## ZrHfSe$_2$Te$_2$ (Pm, no. 6), two-dimensional structure, 2L
DFT (PBE) results
remark: doubtful
workfunction: 4.37 eV

## Cr$_3$Ag$_2$Se$_4$S$_2$Te (P3, no. 143)
r2SCAN meta-GGA results
magnetic moment per atom: 0.33 μ_B/atom

## Y$_2$O$_3$ (Pbcn, no. 60)
DFT (PBEsol) results
volume per atom: 13.8 Å^3/atom
measured: Y2O3 (Ia-3): volume = 14.91 Å³/atom (diffraction)

## Pb$_3$GeS$_4$, two-dimensional structure
DFT-LDA results
nearest-neighbor distance averaged over all atoms: 2.561 Å
thickness excluding van der Waals radii: 2.932 Å
length of lattice vector a: 5.726 Å
average distance from Pb to its 5 nearest neighbors: 2.830 Å
average distance from Ge to its 5 nearest neighbors: 2.754 Å

## HgCdTe$_2$ (P1, no. 1), neutral Cu at an interstitial site (Cu$_{\mathrm{i}}$), 24-site supercell, all Δμ = 0 relative to the elemental phases
DFT (PBEsol) results
remark: doubtful: it includes the strain energy of another functional's geometry
E$_{form}$: 0.71 eV

## NiPS$_3$ (C2/m, no. 12)
r2SCAN+rVV10 results
largest atomic spin magnetic moment: 1.411 μ_B
measured: ordered moment = 1.05 μB (monoclinic layered honeycomb, for Ni, quoted from earlier experiment)

## Sn$_2$Pb$_2$Pd (P2/c, no. 13)
DFT (PBEsol) results
remark: doubtful: it includes the strain energy of another functional's geometry
heat of formation: -0.20 eV atom⁻¹

## alpha-GeSe, two-dimensional structure, 2L
HSE06@PBE results
calculated band gap E$_g$: 1.51 eV
measured: GeSe (Pnma): band gap = 1.26 eV (nanostructure, 4 layers, diffuse reflectance)

## rhombohedral Bi2Se3 (R-3m)
DFT-LDA results
remark: doubtful: the gap is so narrow that the bands may be crossed or inverted
calculated band gap E$_g$: 0.04 eV
measured: band gap = 0.27 eV (tetradymite, 298 K)

## Nb$_2$O$_5$ (Pbam, no. 55)
SevenNet-0 (machine-learned potential) results
remark: doubtful: it relaxed to a cell whose proportions differ from the given one's by over 8%
volume per atom: 18.9 Å^3/atom
measured: Nb2O5 (C2/c): volume = 11.91 Å³/atom (diffraction)

## Cu2O (Pn-3m)
HSE06 hybrid DFT results
calculated lowest direct bandgap: 2.047 eV
measured: band gap = 2.1 eV (direct)

## MnBi2S2Te2 (R3m)
rev-vdW-DF2 results
largest atomic spin magnetic moment: 4.186 μ_B

## GeSb$_2$SeTe$_3$, neutral Se-on-Sb antisite (SeSb) (site 1 of 2) in a sheet, 28-site supercell, all Δμ = 0 relative to the elemental phases
MACE-MPA-0 (machine-learned potential) results
E$_{form}$: 1.05 eV

## VLuS$_4$ (I4$_1$/amd, no. 141)
SevenNet-0 (machine-learned potential) results
heat of formation: -1.08 eV atom⁻¹

## MoWTaN$_3$ (P3m1, no. 156), neutral N vacancy defect (VN) (next to 3 Ta and 3 W), 24-site supercell, all Δμ = 0 relative to the elemental phases
DFT (PBE) results
remark: doubtful: it includes the strain energy of another functional's geometry
E$_{form}$: 2.10 eV

## AuKS (Cmcm, no. 63)
r2SCAN meta-GGA results
volume per atom: 27.6 Å^3/atom
measured: volume = 26.89 Å³/atom (diffraction)

## (11$\bar{2}$0) CuPt-ordered AlGaAs$_2$ surface (R3m, no. 160), 4.1-Å-thick slab
WC results
calculated lowest direct bandgap: 1.896 eV

## Sb$_4$As$_3$Br$_3$ (P$\bar{1}$, no. 2), neutral As vacancy defect (VAs) (6-fold site), 40-site supercell, all Δμ = 0 relative to the elemental phases
MACE-MPA-0 (machine-learned potential) results
remark: doubtful: it includes the strain energy of another functional's geometry
E$_{form}$: 0.33 eV

## ferroelectric NbLiO$_3$, neutral Li-on-Nb antisite (LiNb), 40-site supercell, all Δμ = 0 relative to the elemental phases
PET-OMat-S (machine-learned potential) results
E$_{form}$: 11.11 eV

## IrRu (P4/mmm, no. 123)
MACE-MPA-0 (machine-learned potential) results
volume per atom: 14.2 Å^3/atom

## tetragonal WSi$_2$ (I4/mmm, no. 139)
DFT (PBE) results
electronic density of states near the Fermi level (within about 0.2 eV): 0.088 states/eV per atom

## (11$\bar{2}$0) AlGa$_2$P$_2$As surface (P3m1, no. 156), 5.9-Å-thick slab
PET-OMAD-S (machine-learned potential) results
surface formation energy: 0.86 J/m²

## TiBeCTe (R3m, no. 160)
DFT (PBEsol) results
heat of formation: 0.27 eV atom⁻¹

## HgZn3S4 (Cm)
HSE06@PBE results
calculated lowest direct bandgap: 2.109 eV

## CoCu (P-3m1), (10-10) surface, 8.6 Å film
DFT (PBEsol) results
magnetic moment per atom: 0.80 μ_B/atom

## (0 1 0) Au$_2$O$_3$ surface (Fdd2, no. 43), 6.5-Å-thick slab
PW91 results
ionisation energy: 6.52 eV

## ZrO2 (P42/nmc), (100) surface, 7.2 Å film
DFT (PBEsol) results
remark: doubtful: it includes the strain energy of another functional's geometry
surface formation energy: 1.06 J/m²
measured: ZrO2 (tetragonal, P42/nmc): mean surface energy = 0.9 J/m² (powder, nanostructure, surface enthalpy, nanocrystalline, area from XRD crystallite size, oxide melt solution calorimetry)

## Ge$_3$Si$_3$C$_2$ (P3m1, no. 156), Ga incorporated on the Si sublattice (GaSi) (site 2 of 3), 1 of 12 replaced
GFN1-xTB (tight binding) results
electronic density of states near the Fermi level (within about 0.4 eV): 0.147 states/eV per atom

## (0 1 0) Al$_3$NiRu$_2$ surface (Cmmm, no. 65), 6.2-Å-thick slab
DFT (PBEsol) results
electronic density of states near the Fermi level (within about 0.2 eV): 0.575 states/eV per atom

## NiPt$_3$GeSi$_3$ (Pm, no. 6), In incorporated on the Si sublattice (InSi) (next to 2 Ge, 1 Ni and 5 Pt), 1 of 12 replaced
DFT (PBEsol) results
substitution energy: 0.59 eV

## SnTi2O6 (C2), Sb substituting for Ti, 1 in 8
SevenNet-0 (machine-learned potential) results
substitution energy: 5.63 eV

## FeB4 (Pnnm), (001) surface, 7.5 Å film
SevenNet-l3i5 (machine-learned potential) results
surface formation energy: 3.07 J/m²